{"compound": "filled skutterudite PrRu₄P₁₂", "method": "r2SCANh", "isotropic modulus of rigidity [GPa]": 116, "Young's modulus (isotropic average) [GPa]": 286, "isotropic transverse contraction ratio": 0.238, "C11 [GPa]": 329, "C12 [GPa]": 108, "C13 [GPa]": 108}
{"compound": "HgIn2Te4", "space_group": "I-42m", "method": "r²SCAN", "isotropic modulus of rigidity [GPa]": 14.3, "Young's modulus (isotropic average) [GPa]": 36.6, "isotropic transverse contraction ratio": 0.279, "C11 [GPa]": 40.1, "C12 [GPa]": 26.0, "C13 [GPa]": 19.9, "measured": "C11 = 43.1 GPa (defect stannite, single crystal, ultrasonic pulse superposition), C12 = 25.4 GPa (defect stannite, single crystal, 77 K, ultrasonic), C13 = 21.8 GPa (defect stannite, single crystal, 77 K or room temperature, ultrasonic pulse superposition)"}
{"compound": "hcp Sc", "space_group": "P6₃/mmc, no. 194", "method": "HSE06", "isotropic modulus of rigidity [GPa]": 41.2, "Young's modulus (isotropic average) [GPa]": 100, "isotropic transverse contraction ratio": 0.219, "C11 [GPa]": 115, "C12 [GPa]": 46.4, "C13 [GPa]": 18.0, "measured": "shear modulus = 29.1 GPa (α, close-packed hexagonal, 300 K), Young's modulus = 75.2 GPa (298 K), Poisson's ratio = 0.269, C11 = 99.3 GPa (hcp, single crystal, 298 K), C12 = 45.7 GPa (hcp, single crystal, 298 K), C13 = 29.4 GPa (α, close-packed hexagonal, single crystal, 300 K)"}
{"compound": "szomolnokite (FeSO₄·H₂O)", "space_group": "C2/c, no. 15", "method": "optB88-vdW", "isotropic modulus of rigidity [GPa]": 25.4, "Young's modulus (isotropic average) [GPa]": 65.8, "isotropic transverse contraction ratio": 0.296, "C11 [GPa]": 128, "C12 [GPa]": 59.2, "C13 [GPa]": 34.9}
{"compound": "B3 BeTe", "method": "revTPSS", "isotropic modulus of rigidity [GPa]": 40.3, "Young's modulus (isotropic average) [GPa]": 97.8, "isotropic transverse contraction ratio": 0.215, "C11 [GPa]": 96.1, "C12 [GPa]": 37.7, "C13 [GPa]": 37.7, "measured": "BeTe (F-43m): C11 = 89 GPa (film, Raman frequencies of folded acoustic phonons)"}
{"compound": "perovskite YTiO3", "space_group": "Pnma", "method": "PBE", "isotropic modulus of rigidity [GPa]": 78.1, "Young's modulus (isotropic average) [GPa]": 205, "isotropic transverse contraction ratio": 0.313, "C11 [GPa]": 311, "C12 [GPa]": 138, "C13 [GPa]": 151}
{"compound": "alpha-Al₂O₃", "method": "PBE", "isotropic modulus of rigidity [GPa]": 145, "Young's modulus (isotropic average) [GPa]": 360, "isotropic transverse contraction ratio": 0.239, "C11 [GPa]": 448, "C12 [GPa]": 149, "C13 [GPa]": 107, "measured": "shear modulus = 158 GPa (corundum, ceramic, 99.9% pure, 1-6 um grains), Young's modulus = 380 GPa (corundum, synthetic), Poisson's ratio = 0.23 (ceramic, sintered), C11 = 496 GPa (α, single crystal), C12 = 158 GPa (sapphire, single crystal), C13 = 117 GPa (corundum, single crystal, 298 K)"}
{"compound": "bismuthinite (Bi2S3)", "space_group": "Pnma", "method": "AM05", "isotropic modulus of rigidity [GPa]": 14.4, "Young's modulus (isotropic average) [GPa]": 36.7, "isotropic transverse contraction ratio": 0.271, "C11 [GPa]": 26.5, "C12 [GPa]": 15.8, "C13 [GPa]": 12.3, "measured": "Young's modulus = 41.5 GPa"}
{"compound": "rhombohedral perovskite PrAlO₃", "method": "rVV10", "isotropic modulus of rigidity [GPa]": 115, "Young's modulus (isotropic average) [GPa]": 285, "isotropic transverse contraction ratio": 0.244, "C11 [GPa]": 341, "C12 [GPa]": 121, "C13 [GPa]": 89.3}
{"compound": "rock-salt EuS", "space_group": "Fm-3m, no. 225", "method": "HSE06", "isotropic modulus of rigidity [GPa]": 36.4, "Young's modulus (isotropic average) [GPa]": 87.9, "isotropic transverse contraction ratio": 0.209, "C11 [GPa]": 121, "C12 [GPa]": 15.2, "C13 [GPa]": 15.2, "measured": "C11 = 131 GPa (cubic, 77 K), C12 = 11 GPa (cubic, 77 K)"}
{"compound": "sodalite-type Ca₄Al₆WO₁₆", "space_group": "I-43m, no. 217", "method": "LAK", "isotropic modulus of rigidity [GPa]": 37.7, "Young's modulus (isotropic average) [GPa]": 99.3, "isotropic transverse contraction ratio": 0.318, "C11 [GPa]": 117, "C12 [GPa]": 77.6, "C13 [GPa]": 77.6}
{"compound": "ZrSiS", "space_group": "P4/nmm, no. 129", "method": "r2SCAN+D3", "isotropic modulus of rigidity [GPa]": 99.8, "Young's modulus (isotropic average) [GPa]": 242, "isotropic transverse contraction ratio": 0.211, "C11 [GPa]": 281, "C12 [GPa]": 75.5, "C13 [GPa]": 81.5}
{"compound": "K2Zn(CN)4", "space_group": "Fd-3m", "method": "r2SCAN+D3", "isotropic modulus of rigidity [GPa]": 3.99, "Young's modulus (isotropic average) [GPa]": 11.2, "isotropic transverse contraction ratio": 0.405, "C11 [GPa]": 27.1, "C12 [GPa]": 16.0, "C13 [GPa]": 16.0}
{"compound": "skutterudite RhSb₃", "method": "LAK", "isotropic modulus of rigidity [GPa]": 51.8, "Young's modulus (isotropic average) [GPa]": 128, "isotropic transverse contraction ratio": 0.233, "C11 [GPa]": 159, "C12 [GPa]": 40.3, "C13 [GPa]": 40.3}
{"compound": "rock-salt YSb", "space_group": "Fm-3m, no. 225", "method": "HSEsol", "isotropic modulus of rigidity [GPa]": 41.9, "Young's modulus (isotropic average) [GPa]": 104, "isotropic transverse contraction ratio": 0.243, "C11 [GPa]": 166, "C12 [GPa]": 18.5, "C13 [GPa]": 18.5}
{"compound": "β-PbF₂", "method": "B3LYP", "isotropic modulus of rigidity [GPa]": 24.3, "Young's modulus (isotropic average) [GPa]": 65.3, "isotropic transverse contraction ratio": 0.341, "C11 [GPa]": 106, "C12 [GPa]": 49.3, "C13 [GPa]": 49.3, "measured": "shear modulus = 22.43 GPa (fluorite, 298 K, Hill average of single-crystal elastic constants, resonance), Young's modulus = 60.6 GPa (β), Poisson's ratio = 0.333 (fluorite, 300 K, Hill average of single-crystal elastic constants, ultrasonic pulse), C11 = 88.8 GPa (cubic, single crystal, 300 K), C12 = 47.2 GPa (fluorite, single crystal)"}
{"compound": "perovskite BaSnO₃", "method": "vdW-DF2", "isotropic modulus of rigidity [GPa]": 81.7, "Young's modulus (isotropic average) [GPa]": 199, "isotropic transverse contraction ratio": 0.216, "C11 [GPa]": 218, "C12 [GPa]": 65.7, "C13 [GPa]": 65.7, "measured": "shear modulus = 99.9 GPa (cubic, ceramic, 298 K, about 95% dense), Young's modulus = 244 GPa (cubic, ceramic), Poisson's ratio = 0.221 (polycrystal, 95% dense, ultrasonic pulse-echo)"}
{"compound": "monazite NdPO₄", "method": "vdW-DF-cx", "isotropic modulus of rigidity [GPa]": 61.9, "Young's modulus (isotropic average) [GPa]": 159, "isotropic transverse contraction ratio": 0.287, "C11 [GPa]": 271, "C12 [GPa]": 69.9, "C13 [GPa]": 73.0, "measured": "shear modulus = 61 GPa (monazite), Young's modulus = 164 GPa (polycrystal)"}
{"compound": "rock-salt EuTe", "space_group": "Fm-3m, no. 225", "method": "optB86b-vdW", "isotropic modulus of rigidity [GPa]": 25.6, "Young's modulus (isotropic average) [GPa]": 62.7, "isotropic transverse contraction ratio": 0.224, "C11 [GPa]": 106, "C12 [GPa]": 3.8, "C13 [GPa]": 3.8, "measured": "C11 = 93.6 GPa (77.6 K), C12 = 6.7 GPa (single crystal, 77.6 K, ultrasonic velocities)"}
{"compound": "V", "space_group": "Im-3m", "method": "PBEsol", "isotropic modulus of rigidity [GPa]": 36.0, "Young's modulus (isotropic average) [GPa]": 102, "isotropic transverse contraction ratio": 0.414, "C11 [GPa]": 294, "C12 [GPa]": 150, "C13 [GPa]": 150, "measured": "shear modulus = 46.1 GPa, Young's modulus = 127.6 GPa (isotropic), Poisson's ratio = 0.365 (isotropic mean value), C11 = 228.7 GPa (bcc, 298 K), C12 = 120.17 GPa (single crystal, 300 K, adiabatic)"}
{"compound": "wurtzite GaN", "space_group": "P63mc", "method": "AM05", "isotropic modulus of rigidity [GPa]": 108, "Young's modulus (isotropic average) [GPa]": 272, "isotropic transverse contraction ratio": 0.256, "C11 [GPa]": 344, "C12 [GPa]": 125, "C13 [GPa]": 89.9, "measured": "shear modulus = 123 GPa (isotropic average of measured elastic constants), Young's modulus = 305 GPa (hexagonal, Voigt average of measured single-crystal stiffnesses), Poisson's ratio = 0.183 (298 K), C11 = 390 GPa (wurtzite, single crystal, bulk), C12 = 145 GPa (wurtzite, single crystal, bulk), C13 = 106 GPa (wurtzite, single crystal, bulk)"}
{"compound": "SmAlO3", "space_group": "Pnma", "method": "HSE06+D3", "isotropic modulus of rigidity [GPa]": 132, "Young's modulus (isotropic average) [GPa]": 327, "isotropic transverse contraction ratio": 0.239, "C11 [GPa]": 332, "C12 [GPa]": 108, "C13 [GPa]": 123, "measured": "shear modulus = 123 GPa (perovskite, isotropic aggregate value)"}
{"compound": "hcp Tb", "space_group": "P63/mmc", "method": "LDA", "isotropic modulus of rigidity [GPa]": 23.7, "Young's modulus (isotropic average) [GPa]": 60.7, "isotropic transverse contraction ratio": 0.278, "C11 [GPa]": 76.6, "C12 [GPa]": 22.2, "C13 [GPa]": 32.3, "measured": "shear modulus = 22.8 GPa (hcp), Young's modulus = 55.7 GPa (300 K), Poisson's ratio = 0.255 (alpha, hcp), C11 = 69.2 GPa (single crystal), C12 = 25 GPa (single crystal), C13 = 22.99 GPa (single crystal, 295 K, ultrasonic pulse superposition)"}
{"compound": "rock-salt CsF", "space_group": "Fm-3m", "method": "LAK", "isotropic modulus of rigidity [GPa]": 11.5, "Young's modulus (isotropic average) [GPa]": 30.6, "isotropic transverse contraction ratio": 0.334, "C11 [GPa]": 61.3, "C12 [GPa]": 15.5, "C13 [GPa]": 15.5, "measured": "shear modulus = 9.61 GPa (NaCl structure, polycrystal, 298 K, Voigt-Reuss-Hill average of single-crystal constants, from single-crystal elastic constants), Young's modulus = 25.41 GPa (NaCl structure, polycrystal, 298 K, Voigt-Reuss-Hill average of single-crystal constants, from single-crystal elastic constants), Poisson's ratio = 0.323 (NaCl structure, polycrystal, 298 K, Voigt-Reuss-Hill average of single-crystal constants, from single-crystal elastic constants), C11 = 44.06 GPa (NaCl structure), C12 = 15.4 GPa (rocksalt)"}
{"compound": "hcp Tc", "method": "vdW-DF-cx", "isotropic modulus of rigidity [GPa]": 149, "Young's modulus (isotropic average) [GPa]": 387, "isotropic transverse contraction ratio": 0.300, "C11 [GPa]": 526, "C12 [GPa]": 246, "C13 [GPa]": 194, "measured": "shear modulus = 124 GPa (hcp, polycrystal, 78 K), Young's modulus = 322 GPa (hcp), Poisson's ratio = 0.309 (hcp, polycrystal, 298 K)"}
{"compound": "CoBr2", "space_group": "P-3m1", "method": "LAK", "isotropic modulus of rigidity [GPa]": 9.99, "Young's modulus (isotropic average) [GPa]": 26.3, "isotropic transverse contraction ratio": 0.314, "C11 [GPa]": 61.6, "C12 [GPa]": 26.4, "C13 [GPa]": 8.9}
{"compound": "monoclinic NaNiO₂", "method": "HSE06", "isotropic modulus of rigidity [GPa]": 83.6, "Young's modulus (isotropic average) [GPa]": 206, "isotropic transverse contraction ratio": 0.231, "C11 [GPa]": 212, "C12 [GPa]": 72.1, "C13 [GPa]": 54.1}
{"compound": "siderite (FeCO₃)", "space_group": "R-3c, no. 167", "method": "r²SCAN", "isotropic modulus of rigidity [GPa]": 45.7, "Young's modulus (isotropic average) [GPa]": 122, "isotropic transverse contraction ratio": 0.336, "C11 [GPa]": 238, "C12 [GPa]": 132, "C13 [GPa]": 81.5, "measured": "shear modulus = 51 GPa (siderite), Poisson's ratio = 0.32 (siderite, isotropic polycrystalline average), C11 = 229 GPa (by Brillouin spectroscopy), C12 = 112 GPa (by Brillouin spectroscopy), C13 = 75 GPa (by Brillouin spectroscopy); FeCO3 (siderite, R-3c): Young's modulus = 125 GPa (film, 298 K, average, polycrystalline corrosion scale grown on carbon steel, Vickers micro-indentation)"}
{"compound": "Ti₃AlC₂", "space_group": "P6₃/mmc, no. 194", "method": "PBEsol", "isotropic modulus of rigidity [GPa]": 135, "Young's modulus (isotropic average) [GPa]": 319, "isotropic transverse contraction ratio": 0.184, "C11 [GPa]": 375, "C12 [GPa]": 81.5, "C13 [GPa]": 74.6, "measured": "shear modulus = 124 GPa, Young's modulus = 297 GPa, Poisson's ratio = 0.2"}
{"compound": "cubic KNbO₃", "method": "SCAN", "isotropic modulus of rigidity [GPa]": 126, "Young's modulus (isotropic average) [GPa]": 311, "isotropic transverse contraction ratio": 0.237, "C11 [GPa]": 427, "C12 [GPa]": 82.1, "C13 [GPa]": 82.1, "measured": "C11 = 255 GPa (cubic perovskite), C12 = 80 GPa (cubic, high-temperature cubic phase)"}
{"compound": "chalcopyrite ZnSiP2", "space_group": "I-42d", "method": "BEEF-vdW", "isotropic modulus of rigidity [GPa]": 54.5, "Young's modulus (isotropic average) [GPa]": 134, "isotropic transverse contraction ratio": 0.232, "C11 [GPa]": 134, "C12 [GPa]": 54.8, "C13 [GPa]": 60.2}
{"compound": "Co₃O₄", "space_group": "Fd-3m, no. 227", "method": "r2SCAN+rVV10", "isotropic modulus of rigidity [GPa]": 88.1, "Young's modulus (isotropic average) [GPa]": 235, "isotropic transverse contraction ratio": 0.334, "C11 [GPa]": 322, "C12 [GPa]": 193, "C13 [GPa]": 193, "measured": "shear modulus = 83.7 GPa (polycrystal, 295 K, resonant ultrasound spectroscopy), Young's modulus = 219 GPa (polycrystal, 295 K, resonant ultrasound spectroscopy), Poisson's ratio = 0.308 (polycrystal, 295 K, resonant ultrasound spectroscopy)"}